formula & space group & system & method & remark & maximum zone-center phonon frequency (no LO-TO splitting) [cm⁻¹] & expt. \\
\hline
CuGeAlAs$_{2}$ & Pmmm & - & SevenNet-l3i5 (machine-learned potential) & without LO-TO splitting & 267 & - \\
2H-molybdenum ditelluride & - & (0001)-plane biaxial strain: +3% & LDA & without LO-TO splitting & 286 & unstrained MoTe2 (P63/mmc): highest zone-centre phonon = 290 cm⁻¹ (micro-Raman) \\
Ti$_{2}$MnOs & Fm$\bar{3}$m & - & PBE & without LO-TO splitting & 293 & - \\
SbAlNP & R3m & - & PET-MAD-S 1.6 (machine-learned potential) & without LO-TO splitting & 593 & - \\
TaVN$_{2}$ & P$\bar{6}$m2 & (0001)-plane biaxial strain: -2% & PBEsol & without LO-TO splitting & 676 & - \\
In$_{2}$GaAsSb$_{2}$ & Imm2 & (010)-plane biaxial strain: +2.4% & PET-OMat-S (machine-learned potential) & without LO-TO splitting & 195 & - \\
RuAl2 & Fddd & +2% uniaxial strain along [100] & r2SCAN & without LO-TO splitting & 468 & - \\
Mg2AsBr & R3m & at 8 GPa & vdW-DF-cx & without LO-TO splitting & 366 & - \\
BiRuO$_{3}$ & R3c & - & SevenNet-l3i5 (machine-learned potential) & without LO-TO splitting & 548 & - \\
Co$_{4}$NiSi$_{10}$ & Immm & - & PET-OMat-S (machine-learned potential) & without LO-TO splitting & 386 & - \\
sodium niobate & R3m & - & PBEsol & without LO-TO splitting & 617 & - \\
ordered MgS$_{0.5}$Te$_{0.5}$ & P6$_{3}$mc & - & PET-OMat-S (machine-learned potential) & without LO-TO splitting & 375 & - \\